DFT results

A neutral Mg vacancy (site 1 of 2) in Cd4 Mg2 Se7 Zn1 [R3m, No. 160] (supercell of 42 atoms) was studied in r²SCAN (remark: doubtful: the moment doesn't fit the electron count, so bands are partly filled on this k-mesh), where its total spin moment per cell equals 1.75 Bohr magnetons and its largest local magnetic moment (spin contribution) equals 0.300 Bohr magnetons.
A neutral Si vacancy (site 9 of 9) in C2 Ge1 Si9 [Pmm2, No. 25] (supercell of 48 atoms) was studied in GGA-PBEsol, where its near-Fermi-level density of states (DOS, window half-width ≈ 0.4 eV) equals 0.111 states/eV per atom.
Pb3Sn2HgTe6 [Pm] was studied in HSE (remark: doubtful: the cells may differ in a second way, such as a distortion that only some of them made, so their differences needn't come from the stated change), where its near-Fermi-level density of states (DOS, window half-width ≈ 0.4 eV) equals 0.091 states/eV per atom.
The (110) surface of Ta2Mo3 [P4/mmm] (4.5 Å film) was studied in r²SCAN+SOC (remark: doubtful: it includes the strain energy of another functional's geometry), where its surface energy equals 3.0 J/m2.
In experiments on GaTaO4 (P2/c), a = 4.592, b = 5.569, c = 4.965 Å (powder, Rietveld refinement, on the paper's own axes). wolframite-type gallium tantalate was studied in HSE, where its length of lattice vector a equals 4.596 Å, its b lattice parameter equals 5.572 Å, its c equals 4.963 Å, its mass per unit volume equals 8.221 g/cm^3, its mean nearest-neighbour (NN) spacing equals 1.927 Å and its lattice angle β of the conventional cell equals 90.40 °.
Co1 Pt3 Si8 Ti2 W2 [C2/m, No. 12] was studied in PET-OMat-S (machine-learned potential), where its V/N equals 15 A^3/atom.
Within GGA-PBEsol, Cr1 Ga1 Ta3 V3 [R3, No. 146] is found to have a B_0 of 202 GPa.
CsCrSe2 [R-3m] was studied in MACE-MPA-0 (machine-learned potential), where its wavenumber of the lowest-lying optical phonon at the Brillouin zone centre (negative if imaginary) equals 55.44 cm^-1.